{"formula": "BaIr", "sg": "P63/mmc", "case": "(11-20) surface, 5.3 Å film", "xc": "r2SCAN+SOC", "remark": "doubtful", "near-Fermi-level density of states (DOS, window half-width ≈ 0.2 eV) [states/eV per atom]": 0.605}
{"formula": "SrTlO2Br", "sg": "P21/m", "case": "(010) surface, 8.7 Å film", "xc": "TASK", "EA [eV]": 2.4}
{"formula": "Ba1 Ca1 Li2 P2", "sg": "P-3m1, trigonal", "case": "(11-20) surface plane, 6.6 Å film", "xc": "SCAN+rVV10", "VBM depth below vacuum [eV]": 3.5}
{"formula": "SrAg2Bi2", "sg": "P4/nmm", "case": "(100) surface, 7.1 Å film", "xc": "DFT-LDA", "near-Fermi-level density of states (DOS, window half-width ≈ 0.2 eV) [states/eV per atom]": 0.486}
{"formula": "S4 Se2 Ti3", "sg": "P3m1, trigonal", "case": "arsenic at the selenium position (site 2 of 2), 1 in 8", "xc": "r2SCAN+D3(BJ)", "near-Fermi-level density of states (DOS, window half-width ≈ 0.4 eV) [states/eV per atom]": 0.240}
{"formula": "wurtz-stannite Cu2MnSiS4", "case": "tellurium at the sulfur position (site 2 of 3), 1 in 16", "xc": "HSE06 hybrid DFT", "substitution energy E_sub [eV]": 1.4}
{"formula": "As1 Au1 K2 S4", "sg": "P2_1/m, monoclinic", "case": "neutral arsenic vacancy, 32-atom cell, from the pure elements", "xc": "rev-vdW-DF2", "remark": "doubtful: it includes the strain energy of another functional's geometry", "ΔEf [eV]": 1.7}
{"formula": "S2 Sn1 Te2 Zr1", "sg": "P-3m1, trigonal", "case": "neutral zirconium vacancy, 24-atom cell", "xc": "r2SCAN+D3(BJ)", "average outward displacement of the defect's nearest neighbors [Å]": 0.107, "largest host-atom relaxation distance [Å]": 1.781}
{"formula": "θ-Al2O3", "sg": "C2/m", "measured": "volume 9.37 Å³/atom (diffraction)", "xc": "DFT (PBEsol)", "atomic volume [Å^3/atom]": 9}
{"formula": "Co8 Rh1 Ta3", "sg": "P2/m, monoclinic", "case": "vanadium at the tantalum position (next to 12 Co), 1 in 6", "xc": "DFT (PBEsol)", "near-Fermi-level density of states (DOS, window half-width ≈ 0.4 eV) [states/eV per atom]": 1.036}
{"formula": "Cd2 Se1 Te1", "sg": "P4/nmm, tetragonal", "case": "(100) surface plane, 4.2 Å film", "xc": "HSE06 hybrid DFT", "calculated minimum direct energy gap [eV]": 1.360}
{"formula": "Ca3 Ge4 Mg4", "sg": "C2/m, monoclinic", "case": "neutral calcium vacancy (13-fold site), 33-atom cell", "xc": "r2SCAN meta-GGA", "average outward displacement of the defect's nearest neighbors [Å]": -0.056, "largest host-atom relaxation distance [Å]": 0.292}
{"formula": "C2 Cr1 N2 Ti3", "sg": "P4mm, tetragonal", "xc": "PBEsol+DMFT", "largest screened d-shell local moment in the paramagnetic phase [μB]": 2.266, "maximum short-time (τ = 0) d-shell moment [μB]": 2.701}
{"formula": "1T-TaS2", "case": "chromium at the tantalum position, 25% Cr", "xc": "rVV10", "near-Fermi-level density of states (DOS, window half-width ≈ 0.4 eV) [states/eV per atom]": 0.367, "spin polarization ratio near the Fermi energy [%]": -13.00, "net spin magnetisation per cell [μB]": 2.458, "maximum site-projected spin moment [μB]": 2.460}
{"formula": "purple plague (AuAl2)", "sg": "Fm-3m", "case": "Ag substituting for Al, 1 in 32", "xc": "r2SCAN meta-GGA", "unit-cell parameter a [Å]": 6.020, "doped-site bond distance d_avg, averaged over the 4 nearest neighbours [Å]": 2.747, "change in average atomic volume [%]": 0.485}
{"formula": "Sc4Pt2Ag", "sg": "R-3m", "case": "(10-11) surface, 11.8 Å film", "xc": "r2SCAN meta-GGA", "near-Fermi-level density of states (DOS, window half-width ≈ 0.2 eV) [states/eV per atom]": 0.769}